| compound | symmetry | method | formation energy [eV/atom] | measured |
|---|---|---|---|---|
| AgO | P42/mmc, tetragonal | r²SCAN | -0.15 | AgO (P21/c): formation enthalpy = -12 kJ/mol (at 298 K) |